Calculated properties

hexagonal FeNi [P-6m2], under uniaxial strain of -2.4% in the [1-100] direction
functional: DFT-LDA
density of states within about 0.2 eV of the Fermi level: 1.054 states/eV per atom
mean Fermi velocity: 3.026 10⁵ m/s
spin polarisation near the Fermi level: -28.35 %
largest spin moment on one atom: 2.220 μB
experiment: unstrained FeNi (alloy, Fm-3m): ordered moment = 2.6 μB (for Fe, neutron diffuse scattering)

monoclinic NiPt3Co2 [C2/m], (001) biaxial strain, ε = -1.5%
functional: DFT-LDA
density of states within about 0.2 eV of the Fermi level: 1.119 states/eV per atom
spin polarisation near the Fermi level: -58.47 %
largest spin moment on one atom: 1.821 μB

tetragonal SnNbCa2O6 [I4/m]
functional: r²SCAN
density of states within about 0.2 eV of the Fermi level: 0.613 states/eV per atom

tetragonal RuHfSr2O6 [I4/m], (100) biaxial strain, ε = +1%
functional: RPBE
density of states within about 0.2 eV of the Fermi level: 0.295 states/eV per atom
spin polarisation near the Fermi level: -99.42 %
largest spin moment on one atom: 1.375 μB
energy relative to the unstrained cell: 2.366 meV/atom
mean in-plane stress, positive in tension: 2.742 GPa

trigonal TaSiC2 [P3m1]
functional: GGA-PBE
density of states within about 0.2 eV of the Fermi level: 0.486 states/eV per atom
mean Fermi velocity: 3.296 10⁵ m/s

Ca2FeTaO6 [P4/mmm]
functional: GGA-PBE
density of states within about 0.2 eV of the Fermi level: 0.286 states/eV per atom
spin polarisation near the Fermi level: -48.12 %
largest spin moment on one atom: 3.052 μB

CoNiP2 [P4/mmm]
functional: r²SCAN
density of states within about 0.2 eV of the Fermi level: 0.518 states/eV per atom
mean Fermi velocity: 4.454 10⁵ m/s

AgGaSeTe [P-6m2]
functional: DFT-LDA
density of states within about 0.2 eV of the Fermi level: 0.496 states/eV per atom

cubic Laves phase Zn2Mg
functional: RPBE
density of states within about 0.2 eV of the Fermi level: 0.234 states/eV per atom

orthorhombic SnCdSSe [Pmm2]
functional: GGA-PBEsol
density of states within about 0.2 eV of the Fermi level: 0.169 states/eV per atom

B32 GaLi
functional: GGA-PBEsol
remark: doubtful
density of states within about 0.2 eV of the Fermi level: 0.145 states/eV per atom

cubic Nb3Mg [Pm-3m]
functional: GGA-PBE
density of states within about 0.2 eV of the Fermi level: 1.348 states/eV per atom

Hf2TiCN2 [P-3m1], on the lattice of Hf2ZrCN2
functional: GGA-PBE
density of states within about 0.2 eV of the Fermi level: 0.379 states/eV per atom

monoclinic Ru3W3P2 [Pm]
functional: revPBE
density of states within about 0.2 eV of the Fermi level: 0.695 states/eV per atom

orthorhombic NbTiHf2N4 [Cmmm], (001) in-plane biaxial strain of +1%, no out-of-plane cell relaxation
functional: DFT-LDA
density of states within about 0.2 eV of the Fermi level: 0.410 states/eV per atom

Ni3Hg2Ga [P4/mmm], +1.5% uniaxial strain along [110], other dimensions held
functional: DFT-LDA
density of states within about 0.2 eV of the Fermi level: 0.580 states/eV per atom